hexagonal NbBC (P6̄m2) was studied in MS-B86bl, where its theoretical E_gap equals 0.00 eV.
Within HSE, orthorhombic Hf₃Mo₂Pd (Cmmm) is found to have a theoretical E_gap of 0.00 eV.
The (100) facet of orthorhombic Ga₃N₂P (Imm2) (8.5 Å film) was studied in HSE, where its theoretical E_gap equals 2.41 eV.
The (10-10) surface of SrZn2 (P63/mmc) (10.0 Å film) was studied in HSE, where its theoretical E_gap equals 0.00 eV.
Within GGA-PBEsol, the (101) surface of La5Zn4Al (P4/mmm) (10.9 Å film) is found to have a theoretical E_gap of 0.00 eV.
Within HSEsol, monoclinic Nb₄VC₅ (C2/m) is found to have a theoretical E_gap of 0.00 eV.
The (112̄0) facet of hexagonal BaGaAl (P6̄m2) (8.9 Å film) was studied in GGA-PBEsol, where its theoretical E_gap equals 0.00 eV.
Within HSE06@PBE, the (100) facet of matlockite-type YOCl (5.8 Å film) is found to have a theoretical E_gap of 5.37 eV.
Within MS-PBEl, tetragonal Sc₄Ti₄SiGe₃ (I4mm) is found to have a theoretical E_gap of 0.00 eV.
The (010) facet of monoclinic Ca₃Ga₄Al₂ (C2/m) (6.6 Å film) was studied in HSEsol, where its theoretical E_gap equals 0.00 eV.
Within HSE, tetragonal CaIr₂In₇ (I4/mmm) is found to have a theoretical E_gap of 0.00 eV.
The (110) facet of orthorhombic Ta₂CN (Cmc2₁) (12.4 Å film) was studied in HISS, where its theoretical E_gap equals 0.00 eV.
Within HSE, a (10-10) film of Hf6Sn2Ge (about 13 Å thick (on the ordered crystal's own axes)) is found to have a theoretical E_gap of 0.00 eV.
A two-dimensional structure of trigonal VSn₂Se₆ (P3̄1m) (2 layers) was studied in r2SCAN+D3(BJ), where its theoretical E_gap equals 0.00 eV.
Within HSEsol, the (100) facet of tetragonal ScGeTaO₆ (P4₂nm) (9.3 Å film) is found to have a theoretical E_gap of 4.26 eV.
The (110) facet of tetragonal Ti₅In₄Ga (P4/mmm) (4.1 Å film) was studied in HSE, where its theoretical E_gap equals 0.00 eV.
The (110) facet of tetragonal MgSnBi₂ (I4̄2d) (9.5 Å film) was studied in GGA-PBEsol, where its theoretical E_gap equals 0.19 eV.
The (10-11) surface of Ag4Cu (R-3m) (9.8 Å film) was studied in HSE, where its theoretical E_gap equals 0.00 eV.
The (010) facet of monoclinic Cs₂Zn₂STe₂ (C2/m) (11.0 Å film) was studied in HSE, where its theoretical E_gap equals 2.79 eV.
Within HSE, hexagonal BaSrAu₄ (P6/mmm) is found to have a theoretical E_gap of 0.00 eV.
When TeO2 (amorphous) is measured, the optical gap is 3.37 eV. orthorhombic TeO₂ (Ima2) was studied in LAK, where its theoretical E_gap equals 3.38 eV.
Within HSE, the (112̄0) facet of trigonal Ir₂Co₃Ag (P3m1) (4.0 Å film) is found to have a theoretical E_gap of 0.00 eV.
Within HSE, the (112̄0) facet of rhombohedral In₄P₃Sb (R3m) (6.4 Å film) is found to have a theoretical E_gap of 1.08 eV.
Au9Cu2Ag (Cmmm) was studied in r²SCAN, where its theoretical E_gap equals 0.00 eV.
As measured, Ca2CuO3 (Immm) has a band gap of 1.7 eV (electron spectroscopy). orthorhombic Ca₂CuO₃ (Immm) was studied in HSEsol, where its theoretical E_gap equals 0.00 eV.
Within HSE, the (101) facet of tetragonal MnAu₄Ag (P4/mmm) (6.3 Å film) (remark: not the ground state) is found to have a theoretical E_gap of 0.00 eV.
Within GGA-PBEsol, a (112̄0)-oriented slab of Y₃C (about 7 Å thick, with La for the outermost Y) is found to have a theoretical E_gap of 0.00 eV.
Within r²SCAN, the (101) facet of tetragonal SnGe₂ (I4₁/amd) (8.2 Å film, hydrogen-capped) is found to have a theoretical E_gap of 0.47 eV.
Within AM05, rhombohedral Cu₃NiTe₃Se (R3m) is found to have a theoretical E_gap of 0.00 eV.
Within HSE, the (101̄0) facet of hexagonal Ca₂RuGa₃ (P6₃/mmc) (14.2 Å film) is found to have a theoretical E_gap of 0.00 eV.
The (110) surface of Ra2LuMoO6 (Fm-3m) (5.9 Å film) was studied in r2SCAN+D3(BJ), where its theoretical E_gap equals 0.00 eV.
Measurements on bulk ScVO4 (I41/amd) find an optical gap of 3.49 eV (77 K, lowest band of the luminescence excitation spectrum). The (001) facet of scheelite-type ScVO₄ (I4₁/a) (10.6 Å film) was studied in HSE, where its theoretical E_gap equals 4.13 eV.